Simulation summary

1. Zr3Cu4Ge2 (space group P-62m), -1% uniaxial strain along [1-100]: PBEsol unit-cell edge length a 6.323 Å, c 3.993 Å, density 8.037 g/cm³, mean nearest-neighbor separation 2.512 Å, d$_{min}$(Ge–first shell) 2.458 Å, longest center-to-vertex distance in the Ge coordination polyhedron 2.773 Å
2. Ag$_{2}$Ni$_{3}$ (space group R$\bar{3}$m, rhombohedral): MACE-MPA-0 (machine-learned potential) second-order elastic constant C$_{44}$ 30.86 GPa, VRH Poisson's ratio 0.349, longitudinal sound speed in the polycrystalline material 4.553 km s⁻¹, isotropic aggregate V$_{S}$ 2.192 km s⁻¹, Debye characteristic temperature from elastic data 305.7 K
3. GeHf$_{2}$O$_{6}$ (space group C2, monoclinic), +3.6% equibiaxial strain in (100): PBE longest center-to-vertex distance in the O coordination polyhedron 1.962 Å, ε$_{⊥}$ (normal to the (100) plane) -0.749 %
4. CoFeNiPt (space group Pmmm, orthorhombic): PW91 (remark: without LO-TO splitting) maximum zone-center phonon frequency (no LO-TO splitting) 234 cm⁻¹
5. Al$_{3}$AsNP (space group P3m1, trigonal), +2.4% uniaxial strain parallel to [0001]: PBEsol (remark: doubtful: the k-mesh, or the interpolation on it, may be too coarse) mean nearest-neighbor separation 2.155 Å, d$_{min}$(P–first shell) 2.298 Å, longest center-to-vertex distance in the P coordination polyhedron 2.386 Å
6. InTe (indium monotelluride) (space group Fm$\bar{3}$m, cubic): SevenNet-0 (machine-learned potential) cell volume per atom 31 Å^3/atom [experimental value: volume = 29.22 Å³/atom (diffraction)]
7. As$_{3}$Mn$_{4}$Na$_{4}$P (space group Pmm2, orthorhombic): PBEsol unit-cell edge length a 3.768 Å, unit-cell parameter b 7.548 Å, c 7.245 Å, density 4.572 g/cm³, mean nearest-neighbor separation 2.518 Å
8. SbB5P6 (space group Amm2): r2SCAN+rVV10 density of states within about 0.4 eV of the Fermi energy 0.265 states/eV per atom